Computed values

AM05 run on NbVN2 (Pmm2), 2 + 2 superlattice finished: calculated band gap = 0.0 eV
DFT (LDA) run on Al3Ga2In2As7 (R3m) finished: calculated band gap = 0.2 eV
DFT-PBEsol run on Cd2HgS3 (P63mc) (remark: without LO-TO splitting) finished: top optical phonon = 292 cm-1
HISS run on Ga2CuIr2CoTi2 (P-4m2) finished: volume = 14 Å³/atom
DFT-r2SCAN run on Pt2Ta (Cmcm) finished: lowest optical phonon at the zone centre (negative if imaginary) = 50.59 cm⁻¹
DFT-PBEsol run on MnPtNi2 (P4/mmm) finished: bulk modulus = 216 GPa
PET-MAD-S 1.6 (machine-learned potential) run on TlBa2CsI6 (R3) finished: shear modulus (Hill average) = 2.50 GPa, Young's modulus (Hill average) = 7.01 GPa, elastic constant C11 = 16.62 GPa, elastic constant C12 = 11.64 GPa, elastic constant C13 = 9.40 GPa, elastic constant C33 = 13.24 GPa
vdW-DF-C09 run on fluorite-type LaH2 finished: energy of formation = -0.7 eV/atom; vs observed: formation enthalpy = -48.3 kcal/mol (298 K)
DFT-HSE06 run on CuMn3Au8 (C2/m) finished: calculated band gap = 0.0 eV
PET-OMat-S (machine-learned potential) run on Y8Si5C (I-4) (remark: without LO-TO splitting) finished: top optical phonon = 352 cm-1
TPSS run on CsCl-type FeSi finished: volume = 10 Å³/atom
DFT-PBEsol run on SnLa2MgO6 (R-3) finished: volume = 13 Å³/atom
DFT-PBEsol run on In4NSb3 (Pmm2) (remark: without LO-TO splitting) finished: top optical phonon = 465 cm-1
MACE-MPA-0 (machine-learned potential) run on cubic BiLi3 finished: volume = 19 Å³/atom
OFR2 run on AlCuPtNi (Pmmm) finished: density of states within about 0.2 eV of the Fermi level = 0.278 states/eV per atom
DFT-r2SCAN run on SnAuNi2 (Fm-3m) finished: volume = 14 Å³/atom
DFT-r2SCAN run on PdCoSr2N (P4/mmm) finished: density of states within about 0.4 eV of the Fermi level = 0.415 states/eV per atom
DFT-HSE06 run on CuAuYMg (F-43m) finished: calculated band gap = 0.0 eV
PBEsol+D3(BJ) run on NaAgTe (Cmme) (remark: doubtful: it relaxed to a cell whose proportions differ from the given one's by over 8%) finished: volume = 27 Å³/atom
MACE-MPA-0 (machine-learned potential) run on KAg2SbSe4 (I-42m), -1% biaxial strain in the (100) plane finished: volume = 31 Å³/atom
HISS run on NiZrB4 (Cmmm) finished: calculated band gap = 0.0 eV
DFT (LDA) run on W2B (I4/mcm) finished: volume = 12 Å³/atom; vs observed: volume = 12.26 Å³/atom (diffraction)
vdW-DF-C09 run on In2Nb (P4/mmm) finished: volume = 21 Å³/atom
DFT-PBEsol run on FeAlSc6O2 (Fm-3m) finished: energy of formation = -1.4 eV/atom
r2SCAN+rVV10 run on MnV3 (Cmmm) finished: density of states within about 0.2 eV of the Fermi level = 0.909 states/eV per atom, mean Fermi velocity = 3.903 10⁵ m/s
TASK run on Ga2Al3P4As (Imm2), at 8 GPa finished: calculated smallest direct gap = 2.258 eV
DFT-r2SCAN run on Pt2SrBaAs2 (P-3m1) finished: phonon-limited resistivity at 300 K = 67 μΩ cm
DFT (LDA) run on RhLaP (I4_1md) finished: density of states within about 0.2 eV of the Fermi level = 0.551 states/eV per atom
DFT-PBEsol run on Co2Cr (C2/m), keeping the CrRh2 lattice (remark: doubtful) finished: net moment = 0.6 μB/atom
DFT-PBEsol run on Nb8Ni3Ru (C2/m) finished: lowest optical phonon at the zone centre (negative if imaginary) = 89.36 cm⁻¹
DFT-r2SCAN run on ThCr2Si2-type SrCo2Si2 (I4/mmm) (remark: without LO-TO splitting) finished: top optical phonon = 402 cm-1
DFT-HSE06 run on pyrochlore V2Lu2O7, external pressure of 9 GPa finished: net moment = 0.2 μB/atom; vs observed: V2Lu2O7 (pyrochlore, Fd-3m) at ambient pressure: saturation moment per atom = 0.169 μB (4.2 K)